RbVCl3 [P63/mmc], S substituting for Cl, 8.33% S; DFT (PBE); net spin moment of the cell: 11 μB; largest spin moment on one atom: 2.510 μB
Li<sub>15</sub>Si<sub>4</sub> [No. 220], As on the Si site, 1 of 8 replaced; DFT (PBE) (remark: doubtful: it includes the strain energy of another functional's geometry); substitution energy: -1.97 eV
ScSb<sub>3</sub>Te<sub>6</sub> [No. 8], neutral vacant Te site (site 3 of 6), relative to the pure elements, supercell of 30 atoms; DFT-LDA (remark: doubtful: it includes the strain energy of another functional's geometry); defect formation energy: 3.20 eV
ordered LiMg<sub>0.5</sub>Cd<sub>0.5</sub>(1 1 0) [No. 225], slab thickness = 4.7 Å; DFT (PBE) (remark: doubtful); density of states within about 0.2 eV of the Fermi level: 0.629 states/eV per atom
Ge<sub>3</sub>Si<sub>6</sub>C [No. 8]; PET-OMat-S (machine-learned potential); bulk modulus: 87 GPa
ordered Zr<sub>0.5</sub>Ti<sub>0.5</sub>N [No. 166]; r2SCAN meta-GGA; density of states within about 0.4 eV of the Fermi level: 0.401 states/eV per atom
sphalerite-type CdTe(1 1 0), slab thickness = 6.9 Å; PBE0@PBE; electron affinity: 3.11 eV; vs measured: CdTe (F-43m): electron affinity = 4.28 eV
Cu2GeSe3 [Cc]; RPBE; calculated gap between filled and empty levels: 0.069 eV